Simulation summary

r²SCAN run on Co1 Ga5 U1 (P4/mmm, #123), nonmagnetic calculation finished: V/N = 16.7 Å³ per atom; vs expt.: Co1 Ga5 U1 (P4/mmm): volume 17.24 Å³/atom (diffraction)
r²SCAN run on As1 B3 O6 (Pnn2, #34) finished: V/N = 11.6 Å³ per atom
r²SCAN run on Bi1 O8 Ta1 Th1 Ti1 (I-4, #82) finished: ΔH_f = -3.04 eV atom⁻¹
r²SCAN+rVV10 run on Ba1 F2 S1 Sr1 (P4/nmm, #129) finished: V/N = 20.9 Å³ per atom